Computed values

Au2AlGaS4 (I222) was studied in evGW@r²SCAN, where its calculated band-gap energy equals 2.0 eV.
triclinic C6H12N2O8 (P-1) (external pressure of 4 GPa) was studied in HISS (remark: doubtful), where its average electron effective mass equals 3.49 m_e.
Within PBEsol+DMFT, trigonal ordered CoAl0.5In0.5 (P-3m1) (at the lattice parameters of Rh2AlIn) is found to have a largest screened d-shell local moment in the paramagnetic phase of 0.528 Bohr magnetons, a maximum equal-time d-shell moment of 1.464 Bohr magnetons and a quasi-particle mass in units of the bare band mass of 1.954.
Within r²SCAN+rVV10, bismuthinite (Bi2S3) (Pnma) (-1.5% biaxial strain in the (100) plane) (remark: doubtful) is found to have an average electron effective mass of 0.46 m_e. Experimentally, Bi2S3 (Pnma) has an electron mass of 0.76 m_e (polycrystal, 3.4e+19 carriers per cm³, 295 K).
beta-MoB (Cmcm) (-1.6% uniaxial strain along [010]) was studied in r2SCAN meta-GGA, where its maximum first-shell B–neighbour separation r_max equals 1.849 angstrom and its mean transverse normal strain equals 0.459 %.
CaCdOS (P63mc) was studied in MACE-MPA-0 (machine-learned potential), where its frequency of the lowest Γ-point optical mode (negative values denote imaginary frequencies) equals 47.49 cm⁻¹.
Within PET-MAD-S 1.6 (machine-learned potential), monoclinic ordered In1.25Ga0.25Al0.5NSb (Pm) is found to have a frequency of the lowest Γ-point optical mode (negative values denote imaginary frequencies) of 31.78 cm⁻¹.
Within MACE-MPA-0 (machine-learned potential), rhombohedral Ta3Ti5 (R32) is found to have a heat of formation of 0.1 eV/atom.
Within AM05, tetragonal K2CuAuI6 (I4/mmm) is found to have a direction-averaged hole mass mh (harmonic mean) of 0.324 m_e and a median photon energy hν for optical transitions of 1.290 eV.
Within HSE06 hybrid DFT, MgSi2O5 (Cmcm) is found to have a volume per atom of 9 Å^3/atom.
Within HSE06 hybrid DFT, hexagonal Na2TaVS4 (P-62m) is found to have a calculated band-gap energy of 0.7 eV.
Within DFT (PBEsol), TaNi5 (P-62m) is found to have a heat of formation of -0.2 eV/atom.
Zn2HfZrN4 (P2/m) was studied in r2SCAN meta-GGA (remark: doubtful), where its direction-averaged hole mass mh (harmonic mean) equals 0.603 m_e.
Within HSE06 hybrid DFT, monoclinic SrPb2SnTe3S (Pm) (+2% strain along the [100] axis, no transverse cell relaxation) is found to have an average electron effective mass of 0.35 m_e.
AgSbS16F6 (C2/c) (at 2 GPa) was studied in rVV10 (remark: doubtful: two programs disagree under rVV10), where its average electron effective mass equals 3.36 m_e.
Within PET-OMat-S (machine-learned potential), tetragonal Pd2AgSn (P4/mmm) is found to have a frequency of the lowest Γ-point optical mode (negative values denote imaginary frequencies) of 82.55 cm⁻¹.
Within AM05, monoclinic VNbO4 (P2_1/m) (+4.5% shear deformation between [001] and [100]) is found to have a net magnetization of 0.3 μ_B/atom.
orthorhombic ordered In0.25Ga0.75P0.5Sb0.5 (Cmm2) was studied in B3PW91, where its calculated band-gap energy equals 0.8 eV.
Within PET-MAD-S 1.6 (machine-learned potential), hexagonal LaCdPb (P6_3mc) is found to have a frequency of the lowest Γ-point optical mode (negative values denote imaginary frequencies) of 33.56 cm⁻¹.
Within DFT (PBEsol), La3TiO4Cl5 (Pnma) (-2% biaxial strain in the (100) plane) is found to have a direction-averaged hole mass mh (harmonic mean) of 0.876 m_e, a total energy per atom referenced to zero strain of 6.448 meV/atom and an avg. in-plane stress (+ = tension) of -2.842 GPa.
Within PET-OMat-S (machine-learned potential), WCoPt2 (P4/mmm) (remark: not the ground state) is found to have a heat of formation of -0.1 eV/atom.
Within optB88-vdW, monoclinic HfPtS2Se2 (Cm) (remark: without LO-TO splitting) is found to have a highest phonon wavenumber at q = 0 (without LO–TO splitting) of 351 cm⁻¹.
orthorhombic Fe2CoAl2Ga2 (Fmmm) was studied in PET-OMAD-S (machine-learned potential), where its volume per atom equals 13 Å^3/atom.
Within optB86b-vdW, rhombohedral Hf5C4O (R-3m) is found to have a near-Fermi-level density of states (DOS, window half-width ≈ 0.2 eV) of 0.274 states/eV per atom.
Within B3LYP, cubic InN (indium nitride) (F-43m) (external pressure of 5 GPa) is found to have a volume per atom of 15 Å^3/atom. In experiments on InN (P63mc) at ambient pressure, the volume is 15.39 Å³/atom (diffraction).
tetragonal Ba2AgAu4Sb3 (P-4m2) (ε_[110] = +1.5%, uniaxial) was studied in r2SCAN meta-GGA, where its volume per atom equals 26 Å^3/atom.
monoclinic PtCu2Al4 (C2/m) (at the lattice parameters of CoCu2Al4) was studied in DFT (PBEsol), where its near-Fermi-level density of states (DOS, window half-width ≈ 0.2 eV) equals 0.375 states/eV per atom.
Ag2CuF4 (Cmce) (+1% biaxial strain in the (001) plane, other dimensions held) was studied in PBEsol+U+D3(BJ), where its largest single-site spin moment (m_max) equals 0.726 Bohr magnetons.
tetragonal W6PtAl (P4/mmm) was studied in DFT (PBEsol), where its heat of formation equals 0.0 eV/atom.
rhombohedral Sc2S2Se (R-3m) was studied in vdW-DF3-opt2, where its calculated minimum direct band gap equals 2.149 eV.
RbPuCO5 (P63/mmc) was studied in mBEEF, where its largest single-site spin moment (m_max) equals 3.268 Bohr magnetons.
Within LAK, tetragonal LaIrAs (I4_1md) (remark: doubtful: the average over energy may be far from the value at the Fermi level itself, and can even change the other way) is found to have a near-Fermi-level density of states (DOS, window half-width ≈ 0.2 eV) of 0.520 states/eV per atom.